Computed values

rev-vdW-DF2 predicts that germanium monosulfide in P63mc has a density ρ of 3.446 g/cc, a mean distance to the closest neighbouring atom of 2.473 angstrom, a length of lattice vector a of 4.583 angstrom, a unit cell dimension c of 5.547 angstrom and a shortest interatomic distance involving Ge of 2.473 angstrom. Experimentally, GeS (amorphous) has a density of 3.31 g/cm³ (red-brown form, specific gravity).
DFT (r2SCAN) predicts that WZ indium phosphide has a theoretical minimum direct band gap of 1.109 eV. In experiments on InP (P63mc), the band gap is 1.42 eV (nanostructure, 300 K, photoluminescence).
r2SCAN+D3(BJ) predicts that calcium lead fluoride (CaPbF4) in P4/nmm has a hole effective mass m_h* harmonically averaged over directions of 2.460 m₀.
DFT (PBEsol) predicts that ruthenium silicide (RuSi2) in I4/mmm (on the lattice of RuAl2) has a mean distance to the closest neighbouring atom of 2.597 angstrom and an average Si-site bond length (14 nearest neighbors) of 2.796 angstrom.
DFT (r2SCAN) predicts that Cr4Cu3O8 in P-1 has a net spin moment of 0.33 μ_B/atom.
DFT (LDA) gives platinum nickel telluride (PtNiTe2) in R3m (-0.5% biaxial strain in the (0001) plane) a N(E) within ~0.2 eV of E_F of 0.496 states/eV per atom, an avg. Fermi velocity v_F of 7.102 10⁵ m/s, an E(ε) − E(0) of 0.438 meV per atom and a mean in-plane stress σ_∥ (positive = tensile) of -0.802 GPa.
DFT (PBE) gives intermetallic Au2Cu2In3Sn in Pmm2 a length of lattice vector a of 3.717 angstrom, a unit-cell edge length b of 4.214 angstrom, a unit cell dimension c of 10.37 angstrom, a density ρ of 10.06 g/cc, a mean distance to the closest neighbouring atom of 2.745 angstrom and a distance from copper to the closest atom in its first coordination shell of 2.572 angstrom.
vdW-DF-cx gives intermetallic AuZn2 in I4/mmm (+0.75% uniaxial strain along [110]) a volume per atom of 14.9 Å³ per atom.